When YCrGe3 (P63/mmc) (no spin) is calculated with r²SCAN, the calculated band gap is 0.0 eV.

We ran GFN1-xTB (tight binding) on Ti₄O₅ (I4/m) and found that its calculated band gap is 0.0 eV.

When MgLaLuSe₄ (I4mm) is calculated with HSE06@PBE, the calculated band gap is 2.1 eV.

We ran PBE on Pb2ZrSnO6 (I4mm) and found that its calculated band gap is 2.4 eV.

When wurtzite aluminium antimonide is calculated with GW (G₀W₀@PBE), the calculated band gap is 1.4 eV. Experimentally, AlSb (F-43m) has a band gap of 1.63 eV (300 K).

We ran revPBE on FeCoPdNi (Pmmm) and found that its calculated band gap is 0.0 eV.

When rock-salt zinc monosulfide (Fm-3m) is calculated with r²SCAN, the calculated band gap is 0.2 eV. In the lab, ZnS (phase not stated) shows a band gap of 3.68 eV (bulk, approximate value).

When Mg₂AsBr (R3m) is calculated with r2SCAN+D3(BJ), the calculated band gap is 0.5 eV.

When RbNaNiF₄ (I4mm) is calculated with vdW-DF-cx, the calculated band gap is 0.5 eV.

We ran HSE06@PBE on In₅GaP₆ (P31m) and found that its calculated band gap is 1.2 eV.

When Mg₁₀AlAs (Amm2) (uniaxial strain ∥ [010]: +2.4%) is calculated with MS2, the calculated band gap is 0.0 eV.

We ran HSE06+D3(BJ) on ordered In₀.₅Al₀.₅N (Cm) and found that its calculated band gap is 2.5 eV. As measured, In0.5Al0.5N (alloy, wurtzite, P63mc) has an optical gap of 2.56 eV (film, sputtered on sapphire, degenerate n-type 10^20-10^21 cm-3, Burstein-Moss shifted).

When GaAl₂N₃ (P3m1) (ordered, space group P3m1, 17% unlike pairs) is calculated with r2SCAN+rVV10, the calculated band gap is 3.4 eV. Experimentally, GaAl2N3 (alloy, P63mc) has a band gap of 4.87 eV (film, optical transmittance and reflectance).

We ran r²SCAN on cesium thallium trichloride (Fm-3m) (uniaxially strained by +2% along [111], zero transverse strain) and found that its calculated band gap is 1.3 eV. Measurements on unstrained CsTlCl3 (perovskite) find an optical gap of 2.5 eV (approximate).

We ran rev-vdW-DF2 on Zr₂TiMoS₈ (P2/m) and found that its calculated band gap is 0.0 eV.

When TiGeO₄ (P-42₁m) (ε_biax = -0.75% in the (001) plane) is calculated with RPBE, the calculated band gap is 1.6 eV.

When ordered In₀.₅Ga₀.₅S (R3m) (using the InGaSe₂ cell parameters) is calculated with r2SCAN+D3(BJ), the calculated band gap is 0.8 eV.

We ran HSE06 on SnOS (P2₁3) and found that its calculated band gap is 0.6 eV.

We ran r²SCAN on Al6PAs5 (Pm) (-3% biaxial strain in the (001) plane) and found that its calculated band gap is 1.4 eV.

We ran PBEsol on wolfram (I4/mmm) and found that its calculated band gap is 0.0 eV. In experiments on W (phase not stated), the band gap is 0 eV (a metal, no gap).

When ZnSn3O4 (P4mm) is calculated with LDA, the calculated band gap is 1.0 eV.

We ran HSE06@PBE on GaAl2P3 (Cmc21) (Cmc21 order with 56% unlike pairs) and found that its calculated band gap is 2.5 eV.

When BiTiO₃ (Pm-3m) is calculated with PBE+rVV10L+U, the calculated band gap is 0.0 eV.

When CdSnO3 (R32) (+1.5% biaxial strain in the (0001) plane) is calculated with PBEsol, the calculated band gap is 0.4 eV. When unstrained CdSnO3 (perovskite) is measured, the band gap is 3.0 eV.